crystal  space group  system  observed  functional  remark  result
SnGe4Se4Te  R3m  -1.5% biaxial strain in the (0001) plane  -  PBEsol  doubtful: it relaxed to a cell whose proportions differ from the given one's by over 8%  lowest optical phonon at the zone centre (negative if imaginary) 44.17 cm⁻¹
Pb2Sn2HgS5  Cm  +0.75% biaxial strain in the (010) plane  -  MACE-MPA-0 (machine-learned potential)  -  lowest optical phonon at the zone centre (negative if imaginary) 24.73 cm⁻¹
SrCaPt2Ga  Imm2  -  -  r2SCAN  without LO-TO splitting  highest zone-center phonon frequency 212 cm-1
Nb9Fe2Ru  C2/m  under biaxial strain of +2% in the (001) plane  -  r2SCAN  -  density of states within about 0.4 eV of the Fermi level 0.707 states/eV per atom; energy relative to the unstrained cell 11.46 meV/atom; mean in-plane stress, positive in tension 5.408 GPa
Li2CdTiO4  I-4  -  -  HSE06+BSE  -  binding energy of the lowest direct exciton 0.608 eV; energy of the lowest bright exciton 4.609 eV; refractive index at 589 nm with excitons 2.026
ZrW2Mo5  I4/mmm  on the lattice of TaW2Mo5  -  PBEsol  without LO-TO splitting  highest zone-center phonon frequency 275 cm-1
In2NAs  R3m  cell parameters taken from In2NP  -  PBEsol  -  calculated band gap 0.00 eV
SrPtTeO6  P312  -4.5% biaxial (0001) strain at constant perpendicular cell length  -  r2SCAN+D3(BJ)  -  lowest optical phonon at the zone centre (negative if imaginary) 151.4 cm⁻¹; mean electronic relative permittivity 3.965; long-wavelength refractive index (mean over directions) 1.991; birefringence (extraordinary less ordinary index) -0.297
CdSnPAs  R3m  -  -  PET-OMAD-S (machine-learned potential)  -  volume 26.7 Å³/atom
Li2HfO3  C2/m  -  Li2HfO3 (Cc): density 6.54 g/cm³ (directly measured, not X-ray density)  r2SCAN  -  density 6.566 g/cm³; mean distance to the nearest neighbour 2.102 Å; lattice constant a 5.378 Å; lattice constant b 9.238 Å; lattice constant c 5.229 Å; β of the conventional cell 110.6 °
RhPt2Zn  Cmmm  -4.5% biaxial (001) strain at constant perpendicular cell length  -  r2SCAN  -  lowest optical phonon at the zone centre (negative if imaginary) 77.85 cm⁻¹
CaAg2TiS4  I-4  -  -  MACE-MPA-0 (machine-learned potential)  -  shear modulus (Hill average) 9.43 GPa; Young's modulus (Hill average) 26.43 GPa; elastic constant C11 52.90 GPa; elastic constant C12 37.97 GPa; elastic constant C13 41.67 GPa; elastic constant C33 56.47 GPa
SrAgLaIn  P4mm  cell parameters taken from SrMgLaIn  -  r2SCAN  -  calculated band gap 0.00 eV
TlMgInCl6  P312  -  -  PET-MAD-S 1.6 (machine-learned potential)  -  bulk modulus 20 GPa
NaTlS5  Cm  -  -  PBEsol  -  formation energy -0.34 eV/atom
rock-salt GaN  Fm-3m  -  GaN (hexagonal, P63mc): band gap 3.4 eV  HISS  -  calculated smallest direct gap 5.524 eV
Sr2SnO4  Cmce  -2% biaxial strain in the (100) plane  -  r2SCAN  without LO-TO splitting  highest zone-center phonon frequency 784 cm-1
CdIn2SiO6  R3  -  -  HSE06  -  calculated band gap 3.03 eV
MgGe3O4  I4mm  -  -  rVV10  -  mean electron effective mass 0.89 m_e
LiBaAs  P-6m2  -  -  PBEsol  -  formation energy -0.96 eV/atom
Pb2Si  Imma  -  -  LDA  -  density of states within about 0.2 eV of the Fermi level 0.508 states/eV per atom
SnAsS3  R-3  -  -  r2SCAN+rVV10  -  density 3.776 g/cm³; mean distance to the nearest neighbour 2.309 Å; lattice constant a 6.700 Å; lattice constant c 19.67 Å; mean distance from As to its 4 nearest neighbours 2.234 Å
Mg2Hg2SeTe3  P3m1  -  -  rSCAN  doubtful: the gap is so narrow that the bands may be crossed or inverted  calculated band gap 0.12 eV
ZrTi4VN6  R3  -  -  PET-OMat-S (machine-learned potential)  -  shear modulus (Hill average) 118.3 GPa; Young's modulus (Hill average) 306.6 GPa; elastic constant C11 456.5 GPa; elastic constant C12 160.6 GPa; elastic constant C13 122.2 GPa; elastic constant C33 525.8 GPa
Cd2Be4S3Se3  P3m1  -  -  PBEsol+D3(BJ)  -  hole mass (harmonic mean over directions) 0.594 m_e
CaZn2As2  P-3m1  under biaxial strain of -2% in the (0001) plane  -  PET-OMAD-S (machine-learned potential)  -  energy relative to the unstrained cell 7.437 meV/atom; mean in-plane stress, positive in tension -3.023 GPa
Y2ScN2  Cm  -  -  HSE06  -  formation energy -1.48 eV/atom
Zr4GaC2S  P-6m2  -  -  LDA  -  density of states within about 0.2 eV of the Fermi level 0.282 states/eV per atom
InGa2AlAs4  I-42m  -  -  HSE06  -  lowest optical phonon at the zone centre (negative if imaginary) 74.05 cm⁻¹
powellite (CaMoO4)  -  under biaxial strain of +2% in the (001) plane  unstrained CaMoO4 (scheelite, I41/a): highest zone-centre phonon 880 cm⁻¹ (powder, Raman)  PBEsol  without LO-TO splitting  highest zone-center phonon frequency 872 cm-1
Nb4InZnC2  P-6m2  -  -  SCAN  -  volume 15.0 Å³/atom
Cs6AgAuO2  P-6m2  -  -  PBEsol  -  volume 37.0 Å³/atom